rhombohedral CrVO₃ (R3c) (applied [11̄00]–[112̄0] shear of +4.5%) was studied in PET-OMat-S (machine-learned potential), where its strain energy equals 5.283 meV per atom and its shearing stress equals 3.673 GPa.
w-BN was studied in PET-OMat-S (machine-learned potential), where its G_Hill equals 376.2 GPa, its Hill-averaged Young's modulus equals 837.2 GPa, its c11 equals 910.3 GPa, its c12 equals 143.6 GPa, its c13 equals 28.08 GPa and its c33 equals 1021 GPa. In experiments on BN (cubic, F-43m), the shear modulus is 409 GPa. In experiments on BN (phase not stated), the Young's modulus is 33.9 GPa (ceramic, 296 K, hot-pressed, perpendicular orientation).
Within HSE06, cubic BaBrI (F4̄3m) (under 4 GPa) is found to have a calculated lowest direct bandgap of 5.012 eV. Experiment gives BaBrI (Pnma) at ambient pressure a band gap of 5.58 eV (measured exciton peak).
Within r2SCAN+rVV10, CrN (I4/mmm) (+1% uniaxial strain along [001]) is found to have a net magnetization of 0.00 Bohr magnetons per atom.
Within r2SCAN, HgZn7Te8 (Pm) (+3% biaxial strain in the (010) plane, other dimensions held) is found to have a hole effective mass mh* harmonically averaged over directions of 0.215 mₑ, a strain energy of 17.28 meV per atom and an average in-plane normal stress (+ tensile, − compressive) of 3.010 GPa.
Within PBE, alpha-quartz SiO₂ (under 4 GPa) is found to have an effective mass of electrons of 0.48 mₑ. In the lab, SiO2 (amorphous) shows an electron mass of 0.5 m_e (film, tunnelling effective mass, thermally grown thin oxide, Fowler-Nordheim tunnelling).
Within PBE, trigonal Cr₂Si (P3̄m1) (-0.8% biaxial strain parallel to (112̄0)) (remark: doubtful) is found to have a strain perpendicular to the (112̄0) plane of 0.678 %.
tetragonal BaPbSr₂Hf₄O₁₂ (I4/mmm) (under 15 GPa) was studied in PBE, where its lattice parameter a equals 5.740 angstrom, its lattice parameter c equals 16.24 angstrom, its calculated density equals 8.847 g/cc, its ⟨dNN⟩ equals 2.189 angstrom, its shortest center-to-vertex distance in the Hf coordination polyhedron equals 2.014 angstrom and its distance from hafnium to the furthest atom in its first coordination sphere equals 2.047 angstrom.
ScZrMn12P7 (Pm) was studied in PBE, where its cell volume per atom equals 12.3 Å^3/atom.
orthorhombic YLiS₂O₈ (Amm2) (under 10 GPa) was studied in LDA, where its cell volume per atom equals 10.1 Å^3/atom.
Within HSE06@PBE, β-GaSe (+0.8% biaxial strain parallel to (0001)) is found to have a calculated band gap of 1.39 eV. As measured, unstrained GaSe (P63/mmc) has a band gap of 1.92 eV (powder, diffuse reflectance).
tetragonal HfTiVN₃ (I4mm) (+2.4% biaxial strain parallel to (001)) was studied in LAK, where its DOS near EF (about ±0.2 eV) equals 0.558 states/eV per atom.
monoclinic PtNi₃SiGe₃ (Pm) (-1.6% biaxial strain parallel to (001)) was studied in MS2, where its DOS near EF (about ±0.2 eV) equals 0.329 states/eV per atom.
rhombohedral Pb₇S₄Se₃ (R3̄m) (R3̄m-ordered, unlike-pair fraction 43%) was studied in PET-OMat-S (machine-learned potential), where its relative energy vs. the R3̄m ordering with 29% heteroatomic pairs equals 0.287 meV per atom.
Within PBE, trigonal ordered Hf₀.₅Ti₀.₅S₂ (P3̄m1) (-2% biaxial strain parallel to (0001)) (remark: doubtful: the gap is so narrow that the bands may be crossed or inverted) is found to have a calculated band gap of 0.03 eV.
tetragonal BiAlO₃ (I4/mcm) was studied in PBEsol, where its cell volume per atom equals 10.6 Å^3/atom.
orthorhombic Sb₂BiClI₂ (Pmc2₁) was studied in PBE+rVV10L, where its DOS near EF (about ±0.4 eV) equals 0.213 states/eV per atom.
Within SevenNet-0 (machine-learned potential), VNbSe4 (P-6m2) (remark: doubtful: it includes the strain energy of another functional's geometry) is found to have a formation energy from the elements of -0.74 eV/atom.
LaNiLi (P-62m) was studied in r2SCAN, where its calculated band gap equals 0.00 eV.
Within PBE+SOC, orthorhombic PbSiGe₂ (Pmm2) is found to have a DOS near EF (about ±0.2 eV) of 0.080 states/eV per atom.
tetragonal TbRhSi₃ (I4mm) (+1.5% biaxial strain parallel to (001)) was studied in PBEsol, where its net magnetization equals 1.17 Bohr magnetons per atom.
trigonal MoSi₂C₃ (P3m1) was studied in PW91 (remark: doubtful: it includes the strain energy of another functional's geometry), where its formation energy from the elements equals 0.00 eV/atom.
TaNb3C2N2 (Pmm2) (-1.5% biaxial strain in the (100) plane) was studied in PBE, where its strain energy equals 10.22 meV per atom and its average in-plane normal stress (+ tensile, − compressive) equals -10.02 GPa.
Sr2RuNbO6 (P4/mmm) (-1.6% biaxial strain in the (110) plane) was studied in SevenNet-0 (machine-learned potential), where its strain energy equals 5.486 meV per atom and its average in-plane normal stress (+ tensile, − compressive) equals -4.274 GPa.
tetragonal Sr₂SbNbO₆ (P4/mmm) was studied in SevenNet-l3i5 (machine-learned potential), where its c44 equals 35.20 GPa.
Within MACE-MPA-0 (machine-learned potential), a two-dimensional structure of ZrSnS₄ (isotropic in-plane strain of +1%) is found to have a strain energy of 2.121 meV per atom and an average in-plane stress σ2D (+ tensile, − compressive) of 0.821 N/m.
trigonal InGa₂P₃ (P3m1) (under uniaxial strain of -3% in the [0001] direction) was studied in GLLB-SC, where its calculated band gap equals 1.72 eV.
trigonal ordered Hf₀.₅Zr₀.₅O₂ (P3̄m1) was studied in HSE06@PBE, where its calculated band gap equals 6.03 eV.
rhombohedral Ni₃SeO₆ (R3) was studied in HSEsol (remark: not the ground state), where its calculated band gap equals 1.66 eV.
Within r2SCAN, orthorhombic ordered Ta₀.₅Nb₀.₅As₀.₅P₀.₅ (Imm2) (+0.75% biaxial strain parallel to (001)) is found to have a lattice parameter a of 3.402 angstrom, a lattice parameter b of 3.428 angstrom, a lattice parameter c of 11.53 angstrom, a calculated density of 9.384 g/cc, a ⟨dNN⟩ of 2.563 angstrom and a shortest center-to-vertex distance in the Nb coordination polyhedron of 2.578 angstrom.
monoclinic NaLiVO₂ (Pm) was studied in PBE, where its cell volume per atom equals 12.5 Å^3/atom.
Within AM05, orthorhombic TaWRu₂ (Pmmm) (under 5 GPa) is found to have a DOS near EF (about ±0.2 eV) of 1.031 states/eV per atom and a mean Fermi speed of 4.339 10⁵ m/s.